Computed values

We ran r2SCAN on monoclinic ordered PtIn<sub>0.75</sub>Ga<sub>0.25</sub> (P2<sub>1</sub>/m) and found that its computed energy band gap is 0.0 eV.
When TlInSe2 (I4/mcm) is measured, the band gap is 1.12 eV (thermal gap from electrical transport). We ran LAK on TlSe-type TlInSe<sub>2</sub> and found that its computed energy band gap is 1.4 eV.